DFT results

LaBrCl2 [Pm] (+3% uniaxial strain along [100]) was studied in DFT (PBEsol), where its cell volume per atom equals 27.6 Å3/atom.
Within DFT (PBE), AuKO₅ [#72] is found to have a cell volume per atom of 17.7 Å3/atom.
Within LAK, ordered Cs₀.₅Rb₀.₅SnBr₃ [#123] is found to have a cell volume per atom of 40.8 Å3/atom.
Within DFT (PBE), ordered Sc₀.₇₅In₀.₂₅N [#166] (under uniaxial strain of -1.5% in the [11̄00] direction) is found to have a cell volume per atom of 11.7 Å3/atom.
Zr₄CN₃ [#65] was studied in MACE-MPA-0 (machine-learned potential), where its cell volume per atom equals 12.4 Å3/atom.
NiCo₈Mo [#156] was studied in EAM (force field), where its cell volume per atom equals 11.7 Å3/atom.
Within DFT (PBE), ordered Cd₀.₅Zn₀.₅Te [#25] is found to have a cell volume per atom of 32.8 Å3/atom.
Experimentally, unstrained TiBaO3 (Pm-3m) has a volume of 12.86 Å³/atom (diffraction). Within DFT (PBEsol), cubic TiBaO₃ [#221] (biaxially strained by -2.4% in the (001) plane) is found to have a cell volume per atom of 12.2 Å3/atom.
Within DFT (PBEsol), TiSnC₂ [#166] (biaxially strained by -2.4% in the (0001) plane) is found to have a cell volume per atom of 11.2 Å3/atom.
Co₉Mo [#187] (biaxially strained by -0.8% in the (0001) plane) was studied in SevenNet-0 (machine-learned potential), where its cell volume per atom equals 11.4 Å3/atom.
Within MACE-MPA-0 (machine-learned potential), GaAlCO [#160] (pressurized to 20 GPa) is found to have a cell volume per atom of 10.9 Å3/atom.
Measurements on Bi3Ba4 (I-43d) find a volume of 41.94 Å³/atom (diffraction). Bi₃Ba₄ [#220] was studied in r2SCAN meta-GGA, where its cell volume per atom equals 43.4 Å3/atom.